Calculated properties

Formula  Space group  Theory  Largest atomic moment [μB]  Magnetisation [T]  Lead of parallel spins over the best other order [meV per magnetic atom]  experimental value
MgVF4  Cmmm  r2SCAN+U  2.28  0.00  -25  -
NaOsO3  R-3c  r2SCAN  1.02  0.00  -213.3  NaOsO3 (Pnma): ordered moment 1 μB (for Os, by neutrons and x-rays)